Al1 Ca1 Zn3 (I4mm, No. 107) by GGA-PBEsol -> formation energy -0.21 eV/atom
Mo4 Nb5 Ta1 W4 (Amm2, No. 38) by PET-MAD-S 1.6 (machine-learned potential) -> formation energy -0.04 eV/atom
B1 Te1 Zr2 (P63/mmc, No. 194) by BEEF-vdW (remark: doubtful: it includes the strain energy of another functional's geometry) -> formation energy -0.79 eV/atom
Hf5VAg4 (Cmmm) by GGA-PBEsol -> formation energy -0.02 eV/atom
Mg5Pd4Ni (P4/mmm) by HSE (remark: doubtful: it includes the strain energy of another functional's geometry) -> formation energy -0.72 eV/atom
Ag2 Al1 Y1 (Fm-3m, No. 225) by SevenNet-l3i5 (machine-learned potential) -> formation energy -0.34 eV/atom
Ca3 Ga2 Sr3 Zn4 (P3m1, No. 156) by GGA-PBEsol -> formation energy -0.25 eV/atom
silicon(IV) oxide (P212121, No. 19) by r²SCAN -> formation energy -3.01 eV/atom; vs experiment: SiO2 (P3221): formation enthalpy = -910.6 kJ/mol (298.15 K, CODATA key value)
Cd1 Mg1 S1 Se1 (Pmn21, No. 31) by GGA-PBEsol -> formation energy -0.97 eV/atom
BaCuSbTe3 (P21/m) by r²SCAN (remark: doubtful: it includes the strain energy of another functional's geometry) -> formation energy -0.74 eV/atom
Au2InBSe4 (I-4) by SCAN+rVV10 -> formation energy -0.13 eV/atom
C3 Ta1 V1 W1 (P3m1, No. 156) by HSE (remark: doubtful: it includes the strain energy of another functional's geometry) -> formation energy -0.32 eV/atom
Ru1 Si2 Zr6 (P-62m, No. 189) by PET-MAD-S 1.6 (machine-learned potential) -> formation energy -0.61 eV/atom
Mg1 S4 Ta2 (Pnnm, No. 58) by PET-MAD-S 1.6+D3(BJ) (machine-learned potential) -> formation energy -1.49 eV/atom
Ag1 Lu1 Te2 (P-3m1, No. 164) by LDA (remark: doubtful: it includes the strain energy of another functional's geometry) -> formation energy -0.76 eV/atom
Hf8Sb3As (Amm2) by r²SCAN -> formation energy -0.54 eV/atom
Se4 Sn1 Tl2 Zn1 (I-42m, No. 121) by r²SCAN+SOC (remark: doubtful: it includes the strain energy of another functional's geometry) -> formation energy -0.53 eV/atom
Te8 V1 Zr3 (R-3m, No. 166), two-dimensional structure, 1-layer by rVV10 -> formation energy -0.54 eV/atom
Mo4Se3Te5 (Pm) by LDA (remark: doubtful: it includes the strain energy of another functional's geometry) -> formation energy -0.39 eV/atom
Al3 In3 Rh2 (Pmc21, No. 26) by optPBE-vdW -> formation energy -0.38 eV/atom
Bi3AsTe3 (P21/m) by PET-OMAD-S (machine-learned potential) -> formation energy -0.10 eV/atom
Ag6 Al1 Cu3 In2 (C2/m, No. 12) by HSE (remark: doubtful: it includes the strain energy of another functional's geometry) -> formation energy -0.02 eV/atom
Cd4 S3 Se1 (C2/m, No. 12) by GGA-PBEsol -> formation energy -0.53 eV/atom
Co2 Fe1 Ni5 (Cmmm, No. 65) by PET-OMat-S (machine-learned potential) -> formation energy -0.02 eV/atom
C1 Ge2 Pb1 Si6 (Cm, No. 8) by SOGGA -> formation energy 0.25 eV/atom
Ga1 Mn1 Zn11 (Cm, No. 8) by r²SCAN -> formation energy 0.04 eV/atom
Ca1 Ge1 Li2 (Fm-3m, No. 225) by LDA -> formation energy -0.51 eV/atom
CdHg4Te5 (I-4) by MS-PBEl -> formation energy -0.27 eV/atom
C1 O8 Si3 (C2, No. 5) by r²SCAN -> formation energy -2.44 eV/atom
Ti6SnGePt (P-6) by r²SCAN -> formation energy -0.59 eV/atom
B1 Hf2 Ir6 (Fm-3m, No. 225) by GGA-PBEsol -> formation energy -0.86 eV/atom
strontium tin oxide (Cmcm, No. 63) by r²SCAN+D3(BJ) -> formation energy -2.48 eV/atom